Crystal  Symmetry  System  experiment  Functional  Remark  Theoretical band gap [eV]
SnGeSeS  Pm  4 + 4 superlattice  -  rev-vdW-DF2  -  0.40
In2AlGaO6  No. 187  1 + 1 superlattice  -  AM05  -  1.82
Ga2SeS  -  free-standing 2D crystal, two layers, turned 180°, Se over S  -  DFT-r2SCAN  -  2.27
Cs2SnGeI4Br2  No. 47  1 + 1 superlattice  -  HSE06@PBE  -  1.45
MoS2  -  sheet, two layers, parallel, S over a hollow  -  r2SCAN+rVV10  -  1.30
CrSe2  -  free-standing 2D crystal, two layers, turned 180°, Se over Se  -  rVV10  -  0.00
Co2AgPd  P-6m2  1 + 1 superlattice  -  PBE+D2  -  0.00
In2GaAlAs2P2  Pmm2  1 + 1 superlattice  -  GLLB-SC  -  1.18
In2AlBN4  No. 156  1 + 1 superlattice  -  GW (G₀W₀@PBE)  -  1.23
trigonal LiNbO3  -  -  band gap = 4.0 eV (approximate)  HSE06@PBE  -  5.45
Ga2AsP  No. 115  3 + 3 superlattice  GaP0.5As0.5 (alloy, F-43m): band gap = 2.05 eV  GW (G₀W₀@PBE)  -  1.57
NbS2  -  sheet, two layers, parallel, S over S  -  rev-vdW-DF2  -  0.00
AlGaCO  No. 160  1 + 1 superlattice  -  optB88-vdW  -  0.00
GaAs  No. 166  -  GaAs (F-43m): band gap = 1.4 eV (300 K)  DFT (LDA)  -  0.00
Al2SeS  -  sheet  -  PBE+D3(BJ)  -  2.07
chalcopyrite ZnGeAs2  -  -  band gap = 1.16 eV (thermal gap, extrapolated to 0 K, conductivity)  DFT-HSE06  -  1.04
Ga4N2AsP  No. 4  2 + 2 superlattice  -  DFT-r2SCAN  -  0.00
InGaN2  No. 156  -  In0.5Ga0.5N (alloy, wurtzite, P63mc): band gap = 1.75 eV (film, 295 K, optical absorption)  PBE0  -  2.13
LiScSeS  P3m1  4 + 4 superlattice  -  DFT-HSE06  -  1.68
HfZrTaNbS8  No. 6  2 + 2 superlattice  -  r2SCAN+rVV10  -  0.00
InTe  -  sheet, two layers, turned 180°, Te over Te  -  DFT-r2SCAN  -  1.64
PdPtGeSi  No. 6  1 + 1 superlattice  -  DFT-PBE  -  0.00
NaAgCl2  P4/nmm  4 + 4 superlattice  -  DFT-PBEsol  -  1.32
InS  -  free-standing 2D crystal  -  r2SCAN+D3(BJ)  -  2.29
ScGaInN3  No. 6  1 + 1 superlattice  -  DFT-PBE  -  0.97
SrO2  No. 139  -  -  rSCAN  -  3.48
InGaAl2P4  No. 115  3 + 3 superlattice  -  HSE06@PBE  -  2.20
Ti2SSe2Te  No. 6  -  -  rev-vdW-DF2  -  0.00
A-type Y2O3  -  -  Y2O3 (cubic, Ia-3): band gap = 5.6 eV  GW (G₀W₀@PBE)  -  5.74
Pb2Sn2S2TeSe  No. 6  1 + 1 superlattice  -  DFT-PBE  -  0.25
CdHg2Zn3Se6  Cm  -  -  DFT-r2SCAN  -  0.54
InSbSe2Te  -  free-standing 2D crystal, two layers, parallel, Te over a deeper Se  -  PBE+D3(BJ)  doubtful: the gap is so narrow that the bands may be crossed or inverted  0.09